Calculated properties

Within DFT-PBEsol, BaAg2O2 in I41/amd (-0.5% equibiaxial strain in (110)) is found to have a strain energy of 0.362 meV/atom and an average in-plane stress (tensile positive) of -0.574 GPa.
As measured, ZnS (F-43m) has a volume of 19.09 Å³/atom (diffraction). Within DFT-PBE, zinc-blende ZnS is found to have a V/N of 20.1 Å3/atom.
Within DFT (LDA), TiNi2In in Fm-3m (+1.5% biaxial strain in the (001) plane) is found to have a near-Fermi-level density of states (DOS, window half-width ≈ 0.2 eV) of 0.843 states/eV per atom, a Fermi velocity averaged over the Fermi surface of 2.735 10⁵ m/s, a strain energy of 2.891 meV/atom and an average in-plane stress (tensile positive) of 2.287 GPa.
TaSSe in P63mc (at 1 GPa) was studied in vdW-DF-C09, where its near-Fermi-level density of states (DOS, window half-width ≈ 0.2 eV) equals 0.838 states/eV per atom.
Within DFT-PBE, NaZnHCl2 in Pmmm (P = 5 GPa) is found to have a V/N of 16.0 Å3/atom.
Within DFT-PBEsol, ordered PbS0.5Se0.5Te in C2/m (remark: doubtful: it includes the strain energy of another functional's geometry) is found to have a formation enthalpy of 0.01 eV per atom.
WC in P63mc (+2% equibiaxial strain in (0001)) was studied in DFT-r2SCAN, where its out-of-plane strain normal to (0001) equals -2.528 %.
InAg3O2 in Cmce (-0.5% equibiaxial strain in (100)) was studied in PET-OMat-S (machine-learned potential) (remark: doubtful: it relaxed to a cell whose proportions differ from the given one's by over 8%), where its V/N equals 20.1 Å3/atom.
WRuIrCo in Pmmm (uniaxially strained by +1.5% along [100]) was studied in optB88-vdW, where its near-Fermi-level density of states (DOS, window half-width ≈ 0.2 eV) equals 0.549 states/eV per atom, its Fermi velocity averaged over the Fermi surface equals 4.606 10⁵ m/s, its strain energy equals 3.251 meV/atom and its σ_uniaxial (tensile > 0) equals 4.955 GPa.
GeSi2N4 in Pm (-1.5% uniaxial strain along [100]) was studied in DFT-PBEsol, where its a-axis length equals 7.642 Å, its lattice parameter b equals 2.972 Å, its cell parameter along the c axis equals 7.780 Å, its mass per unit volume equals 3.983 g/cm3, its average nearest-neighbor distance equals 1.751 Å and its minimum distance from Ge to its nearest neighbors equals 1.792 Å.
AlBNP in P3m1 was studied in SevenNet-0 (machine-learned potential), where its formation enthalpy equals -0.68 eV per atom.
Within DFT-PBE, a 2D sheet of VOBr (uniaxial strain of +4% parallel to the shortest primitive vector) is found to have an a-axis length of 3.579 Å, a lattice parameter b of 3.745 Å, an average nearest-neighbor distance of 2.145 Å, a geometric thickness (center to center of the outermost atoms) of 5.378 Å, a minimum distance from V to its nearest neighbors of 1.949 Å and a first-shell V bond distance (max.) of 2.178 Å.
Within DFT-r2SCAN, a 2D sheet of BiSBr is found to have an average electron effective mass of 0.15 m_0.
Within SevenNet-l3i5 (machine-learned potential), TeMoO6 in P4mm is found to have a VRH shear modulus G of 100.0 GPa, an aggregate Young's modulus Y (VRH) of 243.8 GPa, a c11 of 293.0 GPa, a c12 of 166.4 GPa, a c13 of 20.02 GPa and a c33 of 315.5 GPa.
rhombohedral perovskite KNbO3 (uniaxially strained by +1% along [11-20]) was studied in CHGNet 0.3.0 (machine-learned potential), where its strain energy equals -0.443 meV/atom and its σ_uniaxial (tensile > 0) equals -0.059 GPa.
Within DFT-PBE, Ru3Ag in Cmmm is found to have a V/N of 14.7 Å3/atom.